Compound & Space group & System & Theory & Remark & Result & experiment \\
\hline
WSi2N4 & P-6m2 & - & r²SCANh & - & net spin moment 0.00 μ_B/atom & - \\
stannite Ag2CdGeSe4 & I-42m & - & HSE06 with spin-orbit coupling & - & theoretical band gap E_g 0.78 eV & - \\
S₁₈Sc₁₇Se₁₈Sn & P1, #1 & - & hybrid DFT (HSE06) & - & theoretical band gap E_g 0.82 eV & - \\
Cu₃IrMg₂ & R-3m, #166 & (0001) facet & RPBE & - & ΔE_C (RPBE) 2.79 eV & - \\
N₁₂Nb₇Ti & Pm, #6 & neutral nitrogen-site vacancy (VN), N-rich & DFT (r2SCAN) & - & formation energy 0.26 eV & - \\
CuLiO₂ & R-3m, #166 & - & hybrid DFT (HSE06) & - & theoretical direct gap E_g^dir 2.73 eV & - \\
Cd3BeO4 & Pmn21 & - & hybrid DFT (HSE06) & - & theoretical direct gap E_g^dir 1.85 eV; calculated density 6.47 g cm⁻³; E_hull (compound itself excluded from the hull) 75 meV/atom & - \\
As₂CuGa₃Te₂ & P-4m2, #115 & (1 0 0) facet & r²SCAN+rVV10 & may be polar & surface formation energy 0.70 J/m^2 & - \\
Ta2V3Si & P63/mmc & - & DFT (r2SCAN) & - & G 77 GPa; Young's modulus (Y) 205 GPa & - \\
GaIn₄Mg₁₀Na₅Te₂₀ & P2₁, #4 & (1 0 -1) facet & r²SCAN+rVV10 & - & surface formation energy 0.39 J/m^2 & - \\
Al₃Li & P6₃/mmc, #194 & - & DFT (r2SCAN) & - & net spin moment 0.00 μ_B/atom & - \\
Cd₈Mg₈SiTe₃₂Zn₁₅ & P-4, #81 & - & HSEsol & - & volume per atom 30.9 A^3/atom & - \\
AsCu₃S₄ & I-42m, #121 & - & r²SCANh & - & theoretical band gap E_g 0.80 eV & band gap = 1.2 eV \\
In₂Na₃S₆Sc & C2/m, #12 & - & DFT (r2SCAN) & - & ΔH_f -1.39 eV per atom & - \\
TiTaPd6 & P63/mmc & - & DFT (r2SCAN) & - & volume per atom 15.0 A^3/atom & - \\
F₆GaY & R-3, #148 & (01-12) facet & DFT (r2SCAN) & - & CO bond distance in the adsorbed state 1.118 Å & - \\
Al₆BeC₇Nb₁₄ & P6₃/m, #176 & - & DFT (r2SCAN) & - & ΔH_f -0.55 eV per atom & - \\
As₆Mg₇Sr₂ & P-31m, #162 & - & DFT (r2SCAN) & - & ΔH_f -1.00 eV per atom & - \\
Sr2Mg3Se5 & C2/m & - & r²SCAN+rVV10 & - & calculated density 4.40 g cm⁻³; E_hull (compound itself excluded from the hull) 70 meV/atom; E_coh 4.05 eV per atom & - \\
Fe₅MgO₂₄V₆ & P1, #1 & - & r²SCAN+U & - & G 39 GPa; Young's modulus (Y) 102 GPa & - \\
WMoO6 & P3 & - & DFT (r2SCAN) & - & net spin moment 0.00 μ_B/atom & - \\
CsCu₂S₄V & Ama2, #40 & - & an optimally tuned hybrid (PBE-based, with a spin-orbit correction) & - & theoretical E_g^dir − E_g (optimally tuned hybrid) 0.15 eV & - \\
HfN₆Re₂ & C2/m, #12 & (0 0 1) facet & HSE06, as a correction to r²SCAN+rVV10 & - & IP (HSE06, most stable facet) 6.85 eV; EA (HSE06) 5.54 eV & - \\
La4Os12Ir3As49 & R3 & - & DFT (r2SCAN) & - & incompressibility 139 GPa & - \\
PbSe₄Sr₃ & Pm-3m, #221 & (2 1 0) facet & r²SCAN+rVV10 & - & surface formation energy 0.69 J/m^2 & - \\
Ta2O3 & P4/mmm & - & DFT (r2SCAN) & - & weighted surface energy of the Wulff shape 0.96 J/m^2; dominant facet family's share of the equilibrium crystal shape (ECS) area 44 %; Wulff shape flatness 1.46; elongation of the equilibrium crystal shape 1; sphericity of the equilibrium crystal shape 0.83; formation energy ΔE_f for a 5 nm crystallite -2.416 eV per atom & - \\
NiPd & R-3m, #166 & (10-14) facet, slab: large & DFT (r2SCAN) & - & E_ads(F) from r2SCAN -0.60 eV & - \\
HoErOs2B4 & P21/m & - & r²SCAN+rVV10 & 4f levels left out & theoretical band gap E_g 0.00 eV & - \\
KCr20S32 & Cm & - & DFT (r2SCAN) & - & volume per atom 20.6 A^3/atom & - \\
BeV2O6 & C2/c & - & r²SCAN+U & - & ΔH_f -2.46 eV per atom & - \\
Ge₂Rh₂Sr & I4/mmm, #139 & - & DFT (r2SCAN) & - & E_surf for the lowest-energy termination of the most easily formed face 0.73 J/m^2; electron work function for the energetically most favorable surface orientation and termination 2.56 eV & - \\
Te & R-3m & - & r²SCAN+rVV10 & - & ΔH_f 0.07 eV per atom & Te (amorphous): formation enthalpy = 0.117 eV/atom (298 K, amorphous precipitate) \\